First-principles data

When orthorhombic MoTiHfB₂ (Amm2) is calculated with isotropic Eliashberg theory in PBEsol, the superconducting temperature by isotropic Eliashberg theory is 0.9 K.
When cubic PdBaH₃ (Pm-3m) is calculated with r2SCAN, the net moment is 0.00 μB per atom.
We ran a learned potential, harmonic, on a structure that the potential relaxed and DFT didn't on orthorhombic K₃CsTe₂ (Cmcm) (element: Cs) and found that its lowest optical phonon at Γ (negative if imaginary) by a learned potential is -46 cm⁻¹, its highest phonon at Γ without the LO shift by a learned potential is 170 cm⁻¹, its lowest phonon among the waves that double the cell (negative if imaginary) by a learned potential is -46 cm⁻¹, its most imaginary phonon (negative, or 0 if there is none) by a learned potential is -46 cm⁻¹ and its top of the phonon spectrum by a learned potential is 175 cm⁻¹.
We ran at 1064 nm, r²SCAN carried to HSE06's gap by Miller's rule on chalcopyrite CaGeN₂ (wavelength: 1064) and found that its phase-matched effective d at 1064 nm in the best direction is 7.26 pm/V, its phase-matched d²/n³ at 1064 nm is 4.691 pm²/V², its powder's d at 1064 nm is 6.15 pm/V and its largest d for like polarisations at 1064 nm is 8.41 pm/V.
We ran r2SCAN on monoclinic Nd₂Si₂O₇ (P2₁/c) and found that its energy of formation is -3.45 eV per atom.
We ran HSE06+D3 on HgIn2Se4 (C2/m) and found that its computed band gap is 1.00 eV. In the lab, HgIn2Se4 (I-4) shows a band gap of 1.45 eV.
When cubic IrRhSc₂ (Fm-3m) is calculated with r2SCAN, the resistivity at 300 K of a square wire 8 nm wide in r2SCAN is 25.8 μΩ cm.
When tetragonal OsLaPO (P4/nmm) is calculated with r2SCAN, the energy of formation is -2.10 eV per atom.